First-principles data

DFT-r2SCAN predicts that AGSe (No. 156) has a volume per atom of 22 Å3/atom. As measured, AgGaSe2 (I-42d) has a volume of 24.26 Å³/atom (diffraction). DFT-PBEsol gives BeCd3S2Se2 (No. 160) (in the BeZn3S2Se2 lattice) a conduction-band effective mass of 0.16 m_0. DFT-HSE06 gives Cd3Mg3S2Se4 (No. 156) a mass per unit volume of 4.140 g/cm³, a mean distance to the closest neighbouring atom of 2.548 Å, a lattice parameter along the a axis of 4.223 Å, a lattice parameter c of 20.52 Å and an average distance from the Mg site to its 4 nearest neighbors of 2.549 Å. optPBE-vdW predicts that Zr2TiPd2Si3 (No. 36) has a density of electronic states g(E) within roughly 0.4 eV on either side of the Fermi level of 0.510 states/eV per atom. DD-PBE0 predicts that xenon (No. 229) has a calculated minimum vertical band gap of 10.13 eV. When Xe (Fm-3m) is measured, the band gap is 9.3 eV (exciton series limit in absorption and reflection). DFT-r2SCAN predicts that MnAg3Se4 (No. 121) (ferromagnetically ordered) has a net magnetization of 0.3 Bohr magnetons per atom. DFT-r2SCAN gives V2Ta3W2C7 (No. 160) a density of electronic states g(E) within roughly 0.4 eV on either side of the Fermi level of 0.448 states/eV per atom. DFT-r2SCAN gives TiWMn4 (No. 216) a lattice parameter along the a axis of 6.649 Å, a mass per unit volume of 10.20 g/cm³ and a mean distance to the closest neighbouring atom of 2.473 Å.